* trigonal cesium lithium rhodium fluoride (Cs2LiRhF6) (P-3m1): r2SCAN+D3(BJ) ΔHf -2.7 eV per atom
* Sn2BiSbSe5 (R3m): rVV10 elastic stiffness c33 40.72 GPa, elastic stiffness c44 8.73 GPa, VRH Poisson's ratio 0.343
* rhombohedral ordered Mg0.75Cd0.25Te0.25S0.75 (R3m), under uniaxial strain of +1% in the [11-20] direction, other dimensions fixed: r2SCAN50 theoretical bandgap energy 4.8 eV
* triclinic RuFrCl4F2 (P-1): DFT (LDA) (remark: not the ground state) largest on-site spin moment 1.833 μB
* hexagonal sodium thallium sulfide (NaTlS2) (P-6m2): SCAN+rVV10 average volume per atom 26 Å^3/atom
* cubic CTe2 (Pa-3): r2SCAN+D3(BJ) average volume per atom 36 Å^3/atom
* orthorhombic lanthanum copper germanide (La4Cu3Ge) (Pmm2), +2.4% equibiaxial strain in (001): DFT-HSE06 (remark: without LO-TO splitting) ω_max(Γ) 144 cm-1
* hcp Ir (P6_3/mmc): DFT-r2SCAN compression modulus 376 GPa [experiment: Ir (Fm-3m): bulk modulus = 355 GPa]
* cubic intermetallic CdRh2Sn (Fm-3m): PET-OMAD-S (machine-learned potential) average volume per atom 16 Å^3/atom
* monoclinic intermetallic TaAl5 (Cm): r2SCAN+D3(BJ)+SOC ΔHf -0.1 eV per atom
* CdHgMg4S6 (P3m1): DFT-r2SCAN hole effective mass mh* harmonically averaged over directions 0.517 m_0
* orthorhombic intermetallic V3Co6ZnGa2 (Immm): DFT-PBEsol mean density of states in a window of roughly ±0.4 eV centred on EF 0.735 states/eV per atom, degree of spin polarisation around EF 45.47 %, arithmetic mean of the Voigt and Reuss shear moduli 90.37 GPa, Hill-averaged Young's modulus 238.9 GPa, highest Γ-point phonon frequency of the simulation cell 282.4 cm-1, largest on-site spin moment 0.821 μB